MS1 gives a neutral vacancy on the Mg sublattice (VMg) in Mg₂FeO₄ (space group Fddd) (supercell size: 28 atoms, reference: pure elements) (remark: doubtful: it includes the strain energy of another functional's geometry) a formation energy E_f of 6.30 eV.
HSE06 gives a (101) slab of EuRu₂As₂ (space group I4/mmm) (7.7 Å thick) a computed electronic band gap of 0.00 eV.
HSE06 predicts that β-quartz GeO₂ (space group P6₂22) has a computed electronic band gap of 5.19 eV. In experiments on GeO2 (rutile, P42/mnm), the band gap is 4.68 eV (10 K, optical absorption).
r²SCAN+rVV10 gives a freestanding sheet of FePbO₃ (space group R3̄) (2 monolayers) a conduction band minimum below the vacuum level of 3.97 eV.
PBEsol predicts that a neutral vacancy on the Sr sublattice (VSr) (site 1 of 2) in Sr₆SeTe₅ (space group C2/m) (supercell of 36 atoms) (remark: doubtful: the moment doesn't fit the electron count, so bands are partly filled on this k-mesh) has a cell spin magnetic moment of 1.25 Bohr magnetons and a largest local spin magnetic moment μ_spin of 0.158 Bohr magnetons.
r²SCAN gives S at the Cl position (S_Cl) in VH₄O₂Cl₂ (space group C2/m) (on 1 of 10 sublattice sites) (remark: not the ground state) a cell spin magnetic moment of 14 Bohr magnetons and a largest local spin magnetic moment μ_spin of 2.394 Bohr magnetons.
HSE06 predicts that Si at the P position (SiP) (next to 1 Al and 3 Ga) in GaAl₂PAs₂ (space group P3m1) (on 1 of 8 sublattice sites) has a computed largest eigenvalue gap in the neighborhood of the Fermi level of 1.794 eV and a computed HOMO-LUMO gap of 0.000 eV.
SevenNet-l3i5 (machine-learned potential) gives SrRuOsO6 (space group P312) a frequency of the lowest Γ-point optical mode (negative values denote imaginary frequencies) of 109.5 1/cm.
r²SCAN gives the (11-20) surface of Zr2Ni4InGa (space group P-3m1) (10.4 Å film) a work function of 4.36 eV.
r²SCAN+D3(BJ) predicts that Na substituting for Mg in Mg3HgS4 (space group P-43m) (1 in 12) has a substitutional energy of 2.81 eV.
HSE06 predicts that ZnAlSbTe (space group R3m) has a computed direct gap Eg,dir of 1.993 eV.
r²SCAN predicts that Ir₄Zn₅ (space group I4/mmm) has a lattice parameter along the a axis of 7.976 Å, a lattice parameter c of 3.892 Å, a theoretical density of 14.70 g/cm³, a mean NN distance of 2.637 Å and a smallest interatomic separation of 2.637 Å.
SevenNet-0 (machine-learned potential) gives HfGe₂BiO₈ (space group I4̄m2) a bulk modulus of 153 GPa.
DD-r²SCANH predicts that Li at the Al position (LiAl) (4-fold site) in sillimanite (Al₂SiO₅) (on 1 of 8 sublattice sites) (remark: doubtful) has a computed largest eigenvalue gap in the neighborhood of the Fermi level of 4.806 eV. Measurements on undoped Al2SiO5 (Pnma) find a band gap of 9.1 eV (single crystal, XPS valence edge plus core-level electron energy loss onset).
PBEsol predicts that a (110) slab of CrCuAl (space group P4/nmm) (8.3 Å thick) has a surface energy of 2.00 J/m2.
r²SCAN+SOC predicts that a neutral Sb vacancy in Pd5Cu2Sb (space group C2/m) (32-atom cell, from the pure elements) (remark: doubtful: it includes the strain energy of another functional's geometry) has a formation energy E_f of 2.72 eV.